Task: estimate the r2SCAN result for Mg2LaNbO6 (space group R3, rhombohedral).
Answer: mean atomic volume 12.0 A^3/atom

Task: estimate the LDA result for TaAu2 (space group P6/mmm, hexagonal).
Answer: mean atomic volume 16.4 A^3/atom

Q: What does rigid-ion Morse (force field) give for BaCa2O3 (space group Immm)?
A: The mean atomic volume is 17.0 A^3/atom.

Q: What does PBEsol give for L12 Ni3Pd?
A: The mean atomic volume is 11.5 A^3/atom.

Q: What does HSE06 give for Cs2CdGeS4 (space group I-4, tetragonal)?
A: The mean atomic volume is 31.1 A^3/atom.

Task: estimate the TPSS result for TiPtSi (space group P63mc, hexagonal).
Answer: mean atomic volume 15.1 A^3/atom

Q: What does r²SCAN+rVV10 give for 2H-MoTe2 (space group P63/mmc) (+1% uniaxial strain along [11-20])?
A: The mean atomic volume is 25.9 A^3/atom.
As measured, unstrained MoTe2 (P63/mmc) has a volume of 24.96 Å³/atom (diffraction).

Task: estimate the HSE06 result for Zr2TaNb5S12 (space group P1, triclinic).
Answer: mean atomic volume 21.2 A^3/atom

Task: estimate the PBEsol result for CuAuCdGeS3Te (space group P1, triclinic) (at 4 GPa).
Answer: mean atomic volume 21.0 A^3/atom

Q: What does r²SCAN+SOC give for WGe2 (space group I4/mmm, tetragonal) (+0.75% uniaxial strain along [100])?
A: The mean atomic volume is 15.1 A^3/atom.

Q: What does MACE-MPA-0 (machine-learned potential) give for ZnInGaTe2Se2 (space group C2, monoclinic)?
A: The mean atomic volume is 30.2 A^3/atom.

Q: What does rev-vdW-DF2 give for ZrSnTe4 (space group P2/m, monoclinic)?
A: The mean atomic volume is 32.9 A^3/atom.